Computed values

Ca$_2$BiAsO$_6$ in No. 36, substitutional antimony on the bismuth site (Sb$_{\mathrm{Bi}}$), 1 of 4 replaced | HSE06 | calculated maximum gap around the Fermi energy: 4.171 eV | calculated HOMO-LUMO gap: 4.171 eV
orthorhombic manganese tungsten oxide MnWO₄ in No. 63, neutral missing Mn atom (v_Mn), cell size N_atoms = 36 | MS-PBEl (remark: not the ground state) | calculated maximum gap around the Fermi energy: 0.864 eV | calculated HOMO-LUMO gap: 0.000 eV
CsCrSe$_2$ (cesium chromium selenide) in No. 166, substitutional antimony on the selenium site (Sb$_{\mathrm{Se}}$), 1 of 14 replaced | HSE06 (remark: doubtful) | calculated maximum gap around the Fermi energy: 0.471 eV
HgO (mercury oxide) in No. 154 | GW (G₀W₀@r²SCAN) | calculated maximum gap around the Fermi energy: 2.832 eV | calculated HOMO-LUMO gap: 2.832 eV [expt.: HgO (Pnma): band gap = 2.2 eV (at an unstated temperature)]
LiAg2SbS4 in I-4 | B1WC | calculated maximum gap around the Fermi energy: 1.802 eV | calculated HOMO-LUMO gap: 1.802 eV
Ge-III, substitutional zinc dopant (Zn$_{\mathrm{Ge}}$) (site 1 of 2), 1 of 48 replaced | HSE06 | calculated maximum gap around the Fermi energy: 0.323 eV | calculated HOMO-LUMO gap: 0.135 eV
NaAlSe$_2$ (sodium aluminum selenide) in No. 12, neutral aluminum monovacancy (V$_{\mathrm{Al}}$), 32-atom host supercell | TASK | calculated maximum gap around the Fermi energy: 2.107 eV | calculated HOMO-LUMO gap: 0.505 eV
GaAl$_3$PAs$_3$ in No. 38, substitutional tin on the arsenic site (Sn$_{\mathrm{As}}$) (next to 4 Al), 1 of 18 replaced | r2SCAN | calculated maximum gap around the Fermi energy: 1.070 eV | calculated HOMO-LUMO gap: 0.000 eV